{"compound": "Mg3(BO3)2", "space_group": "Pnnm", "method": "diffusion Monte Carlo on cohesion (with LDA's fixed nodes)", "cohesive energy by diffusion Monte Carlo [eV per atom]": 5.97}
{"compound": "A15 Mo3Pt", "space_group": "Pm-3n", "method": "DFT-r2SCAN", "energy of formation [eV per atom]": -0.10}
{"compound": "zinc-blende AlP", "space_group": "F-43m", "method": "diffusion Monte Carlo on cohesion (with LDA's fixed nodes)", "cohesive energy by diffusion Monte Carlo [eV per atom]": 4.20, "lab value": "cohesive energy 4.26 eV per atom"}
{"compound": "GeLi2O6Te", "space_group": "R3, #146", "method": "DFT-HSE06", "theoretical least direct gap [eV]": 5.47, "theoretical band gap with spin-orbit coupling [eV]": 5.26, "lab value": "band gap 4.65 eV (powder, diffuse reflectance)"}